At the PW91 level, Pb2Si3C5 in No. 156 (with the lattice vectors of Sn2Si3C5) shows a calculated smallest direct gap of 0.543 eV. According to GGA-PBE, Bi3AsO7 in No. 2 ((001) in-plane biaxial strain of -0.5%) has a lattice constant a of 6.416 Å, a lattice constant b of 7.106 Å, a lattice constant c of 7.590 Å, a density of 8.381 g/cm³, a mean distance to the nearest neighbour of 2.007 Å and a shortest distance from As to its first shell of neighbours of 1.835 Å. At the GGA-PBEsol level, ordered Mg0.5Hg0.5Te in No. 156 shows a density of 5.872 g/cm³, a mean distance to the nearest neighbour of 2.798 Å, a lattice constant a of 4.587 Å, a lattice constant c of 7.452 Å and a mean distance from the Te site to its 4 nearest neighbours of 2.804 Å. According to PET-MAD-S 1.6 (machine-learned potential), ordered Ge2.5Si0.5N4 in No. 216 (uniaxial [001] strain of +0.5%) has a volume of 9.6 Å³ per atom. At the GGA-PBEsol level, Au3InBi in No. 10 ((001) in-plane biaxial strain of -3%) shows a volume of 22.1 Å³ per atom. At the GGA-PBE level, NaSrP in No. 189 ((0001) in-plane biaxial strain of +0.5%) shows a lowest optical phonon at the zone centre (negative if imaginary) of 85.23 cm⁻¹. According to PBE+D3(BJ), Mo4SSe7 in P3m1 (-1% biaxial strain in the (0001) plane) has a strain normal to the (0001) plane of 0.413 %. At the GGA-PBEsol level, ordered Ga0.5Al0.5N in No. 26 (ε = -3% along [010], all other strain components zero) shows a mean electron mass of 0.26 electron masses. At the r²SCAN level, Co3NiSi8 in No. 12 (uniaxial [010] strain of -1%) shows a volume of 12.5 Å³ per atom. At the GGA-PBEsol level, PtPdSe4 in No. 14 (uniaxial [001] strain of +0.8%) shows an energy relative to the unstrained cell of 0.734 meV/atom and a uniaxial stress, positive in tension of 1.396 GPa. At the GGA-PBE level, La5NiPb3 in No. 193 shows a net moment of 0.00 μB per atom. At the vdW-DF-cx level, calcite-type scandium borate (+3.6% shear deformation between [0001] and [1-100]) shows a hole mass (harmonic mean over directions) of 1.394 m_e, an energy relative to the unstrained cell of 3.208 meV/atom and a shear stress of 2.818 GPa. At the GGA-PBEsol level, Cu2InGaO4 in No. 12 (remark: doubtful) shows a static permittivity of 9.9. At the PET-OMat-S (machine-learned potential) level, ZrNbNi2Si4 in No. 47 (remark: without LO-TO splitting) shows a top optical phonon of 320 cm⁻¹. According to LDA, cubic PbZrO3 in Pm-3m has a calculated smallest direct gap of 2.332 eV. According to GGA-PBE, KSrCl3 in P4/mbm has a calculated band gap of 4.73 eV. At the HSE06@PBE level, Cs2NaLaCl6 in P4/mmm (at 6 GPa) shows a calculated band gap of 5.27 eV. According to r2SCAN+rVV10, NaVO2 in No. 12 (+2.4% equibiaxial strain in (100), other strain components zero) has a density of states within about 0.4 eV of the Fermi level of 0.448 states/eV per atom, a largest spin moment on one atom of 1.761 μB, an energy relative to the unstrained cell of 11.76 meV/atom and a mean in-plane stress, positive in tension of 7.289 GPa. Experiment gives unstrained NaVO2 (C2/m) an ordered moment of 0.98 μB (powder, for V). At the GLLB-SC level, In2AlAs3 in No. 119 (ε = -3% along [110], all other strain components zero) shows a calculated band gap of 1.00 eV. At the GGA-PBE level, K2NiF4-type Sr2HfO4 (uniaxial [100] strain of -2%) shows a lattice constant c of 12.90 Å, a density of 6.468 g/cm³, a mean distance to the nearest neighbour of 2.167 Å, a shortest distance from O to its first shell of neighbours of 2.016 Å, a longest distance from O to its first shell of neighbours of 2.112 Å and a mean transverse strain of 0.385 %. According to r²SCAN, ordered Ge0.9Si0.1 in No. 160 has an energy of formation of 0.01 eV per atom. According to CHGNet 0.3.0 (machine-learned potential), orthorhombic Ag3Sn ((010) in-plane biaxial strain of +2.4%) has an energy relative to the unstrained cell of 4.187 meV/atom and a mean in-plane stress, positive in tension of 1.385 GPa. According to PBEsol+U, cobalt rhodite (CoRh2O4) in No. 227 has a largest spin moment on one atom of 2.641 μB. In experiments on it, the ordered moment is 3.11 μB (cubic spinel, for Co, 4 K, neutron powder diffraction). At the r2SCAN+rVV10 level, indium monosulfide (InS) in No. 194 (initial structure: NiAs type) (remark: doubtful: it includes the strain energy of another functional's geometry) shows an energy relative to the P63/mmc structure of 187.5 meV/atom.